| Compound | Symmetry | System | observed | Method | Remark | Result |
|---|---|---|---|---|---|---|
| InGa3N4 | P3m1 | neutral Ga vacancy (site 3 of 3), 32-atom cell | - | DFT (r2SCAN) | - | net spin moment of the cell 3.001 μB; largest spin moment on one atom 0.574 μB |
| (100) B19 WIr surface | Pmma, #51 | 6.7 Å film | - | PET-MAD-S 1.6 (machine-learned potential) | - | surface energy 3.0 J/m2 |
| (010) TaTiO4 surface | Cmmm, #65 | 3.4 Å film | - | DFT (PBE) | - | electron affinity 5.3 eV |
| In4Ga2P3As3 | Cm, #8 | neutral Vac_P (site 3 of 3), 36-atom cell, from the pure elements | - | DFT (r2SCAN) | doubtful | formation energy 2.7 eV |
| SnBiSbTe4 | R3m | sheet, 1 layer | - | HSEsol | - | calculated band gap 0.9 eV |
| Cs2RbSn3Br9 | P-3m1, #164 | - | - | DFT (PBE) | - | density 3.877 g/cm³; mean distance to the nearest neighbour 3.181 Å; lattice constant a 8.324 Å; lattice constant c 10.18 Å; mean distance from Cs to its 12 nearest neighbours 4.166 Å; mean distance from Rb to its 12 nearest neighbours 4.149 Å |
| (100) PdAg2 surface | C2/m, #12 | 4.6 Å film | - | DFT (PBE) | - | density of states within about 0.2 eV of the Fermi level 0.396 states/eV per atom |
| In4P2AsSb | Amm2, #38 | neutral In_Sb, 32-atom cell, from the pure elements | - | DFT (LDA) | doubtful: it includes the strain energy of another functional's geometry | formation energy 1.3 eV |
| C | R-3m, #166 | - | C (Fd-3m): volume 5.67 Å³/atom (diffraction) | optB86b-vdW | - | volume 9 Å³/atom |
| Ca2MgPbGe2 | P-4m2, #115 | - | - | DFT (r2SCAN) | - | volume 28 Å³/atom |
| (010) monoclinic Cu2SnS3 surface | - | 11.4 Å film | - | DFT (PBE) | - | electron affinity 4.6 eV |
| GeSi2N4 | Pm, #6 | neutral Vac_Ge (site 2 of 2), 28-atom cell, from the pure elements | - | r²SCAN+D3(BJ) | doubtful: it includes the strain energy of another functional's geometry | formation energy 9.4 eV |
| WReCo2P2 | Pmn21 | (100) surface, 3.8 Å film | - | SevenNet-l3i5 (machine-learned potential) | - | surface energy 1.8 J/m2 |
| W2Mo2S5Se3 | - | I_Se (site 2 of 3) in a sheet, 16.7% I | - | LAK | - | net spin moment of the cell 1 μB; largest spin moment on one atom 0.803 μB |
| berndtite (SnS2) | P-3m1, #164 | sheet, 2 layers | SnS2 (P-3m1): ionisation energy 6.54 eV | DFT (LDA) | - | ionization energy 6.8 eV |
| Zr2TiGeO8 | Pmmm, #47 | - | - | MACE-MPA-0 (machine-learned potential) | - | volume 12 Å³/atom |
| ZrTiVN3 | P3m1 | (11-20) surface, 9.1 Å film | - | MACE-MPA-0 (machine-learned potential) | - | surface energy 2.0 J/m2 |
| Ti2NbVN4 | Pmmm | - | - | DFT (r2SCAN) | - | density of states within about 0.4 eV of the Fermi level 0.555 states/eV per atom |
| In5AlN2Sb4 | Pm, #6 | - | - | DFT (PBE) | - | volume 27 Å³/atom |
| (100) Fe2Ni3 surface | C2/m, #12 | 10.7 Å film | - | DFT (PBEsol) | - | net magnetic moment 1.5 μB/atom |
| Al4P2AsSb | Pm, #6 | Ge_As, 1 in 4 | - | SevenNet-0 (machine-learned potential) | - | substitution energy 1.0 eV |
| (110) rock-salt RbH surface | Fm-3m, #225 | 12.6 Å film | - | DFT (PBEsol) | - | electron affinity 0.8 eV |
| (110) beta-ThCl4 surface | - | 14.9 Å film | - | DFT (PBEsol) | - | electron affinity 4.5 eV |
| PbSnO2 | Pmma, #51 | - | - | rev-vdW-DF2 | - | volume 19 Å³/atom |
| GaSb | - | (110) film, about 13 Å thick | - | HSE06@PBE | - | calculated smallest direct gap 0.999 eV |
| (10-10) FeSe surface | P63mc, #186 | 13.5 Å film | - | DFT (PBE) | not the ground state | mean distance to the nearest neighbour 2.375 Å; distance between the film's outermost nuclei 11.17 Å; shortest distance between two atoms 2.340 Å |
| (0001) BaSn3 surface | P63/mmc, #194 | 5.4 Å film | - | MACE-MPA-0 (machine-learned potential) | - | surface energy 0.3 J/m2 |
| NiSi | Pmmn, #59 | neutral Vac_Si, 32-atom cell | - | DFT (r2SCAN) | - | mean outward shift of the defect site's first shell of neighbours -0.013 Å; largest shift of a host atom 0.137 Å |
| C54 TiSi2 | Fddd, #70 | Ga_Si, 25% Ga | - | DFT (r2SCAN) | - | density of states within about 0.4 eV of the Fermi level 0.473 states/eV per atom |
| (11-20) Ga3PAs2 surface | P3m1, #156 | 3.9 Å film | - | DFT (PBEsol) | - | ionization energy 5.3 eV |
| MoSeTe | P63mc, #186 | sheet, 1 layer | - | DFT (r2SCAN) | doubtful | ionization energy 5.7 eV |
| (10-10) hexagonal GaN surface | - | 5.5 Å film | bulk GaN (wurtzite, P63mc): band gap 3.4 eV (optical) | DFT (LDA) | - | calculated smallest direct gap 1.969 eV |